First-principles data

Formula  Space group  System  Method  Remark  Result  measured
CrTiCN  No. 8  -  PBE  -  density of electronic states g(E) within roughly 0.4 eV on either side of the Fermi level 0.353 states/eV per atom; largest on-site spin moment 1.564 μB  -
Lu2SbBi  No. 166  -  PET-OMat-S (machine-learned potential)  -  formation enthalpy -0.8 eV atom⁻¹  -
YSc3Al2N6  No. 5  -2% (001) biaxial strain  MACE-MPA-0 (machine-learned potential)  -  E_strained − E_unstrained 13.60 meV/atom; mean in-plane stress σ∥ (positive = tensile) -10.19 GPa  -
ReMoO5  Cc  +1% biaxial strain in the (100) plane  PBE  -  computed electronic band gap 0.0 eV  -
zinc-blende SiGe  -  -  r²SCAN  -  cell parameter a 5.545 angstrom; mass density 3.924 g/cm³; mean nearest-neighbour distance 2.401 angstrom; distance from germanium to the closest atom in its first coordination shell 2.401 angstrom; longest Ge bond length in the first coordination shell 2.401 angstrom  -
WAsBr  -  two-dimensional structure, in-plane strain: +1%, biaxial  PBEsol  -  E_strained − E_unstrained 2.105 meV/atom; mean in-plane 2D stress (positive = tensile) 1.120 N/m  -
Pb2SSe  P4/nmm  -  r2SCAN+rVV10  -  computed direct band gap 0.532 eV  PbS0.5Se0.5 (alloy, Fm-3m): band gap 0.33 eV (300 K)
Ag4PdNiSn2  No. 6  -1% (001) biaxial strain  PBEsol  -  computed electronic band gap 0.0 eV  -
Sb2GaP2As  No. 8  same cell size and shape as In2GaP2As  AM05  -  computed electronic band gap 0.0 eV  -
alpha-B6O  -  uniaxial strain ε = -1.6% along [1-100]  PBEsol  -  E_strained − E_unstrained 3.364 meV/atom; uniaxial stress (tension positive) -9.006 GPa  -
Pt3IrSi4  No. 6  -  PBE  -  cell parameter a 5.552 angstrom; b lattice parameter 3.610 angstrom; c-axis length 6.022 angstrom; mass density 12.24 g/cm³; mean nearest-neighbour distance 2.426 angstrom; interaxial angle β in the conventional cell 90.37 deg  -
HfTaW2Mo2  No. 44  -  LDA  doubtful: it includes the strain energy of another functional's geometry  formation enthalpy 0.0 eV atom⁻¹  -
Rb6BiAs  No. 123  at p = 3 GPa  PBE  -  computed direct band gap 0.537 eV  -
hexagonal Na3Sb  P63/mmc  -1.5% biaxial strain in the (0001) plane  PBEsol  without LO-TO splitting  highest optical phonon frequency at Γ 206 cm⁻¹  -
TiSiO4  No. 9  -  LDA  doubtful  electron effective mass 3.53 m0  -
YInAlN3  No. 44  at p = 4 GPa  GLLB-SC  -  computed direct band gap 2.905 eV  -
Ge2BiGaTe5  No. 156  ordered, space group P3m1, 10% unlike pairs  SCAN  -  density of electronic states g(E) within roughly 0.4 eV on either side of the Fermi level 0.322 states/eV per atom  -
AgAu5AlSn  No. 160  -  PBE+D3(BJ)  -  density of electronic states g(E) within roughly 0.2 eV on either side of the Fermi level 0.287 states/eV per atom  -
cubic perovskite BaZrO3  -  +1.5% (001) biaxial strain  LDA  -  E_strained − E_unstrained 7.211 meV/atom; mean in-plane stress σ∥ (positive = tensile) 5.418 GPa  -
InGa3As2Sb2  No. 6  -  SevenNet-0 (machine-learned potential)  -  K0 42 GPa  -
PbSi2C3  P63mc  -  PET-OMat-S (machine-learned potential)  -  volume 13 Å³ per atom  -
Fe2PtNi  No. 10  -  PBE  -  volume 13 Å³ per atom  -
Ba3LaTaAl3O12  No. 38  -  r²SCAN  -  density of electronic states g(E) within roughly 0.4 eV on either side of the Fermi level 0.272 states/eV per atom  -
NbCr2Si6  C222  -  AM05  -  density of electronic states g(E) within roughly 0.2 eV on either side of the Fermi level 0.444 states/eV per atom  -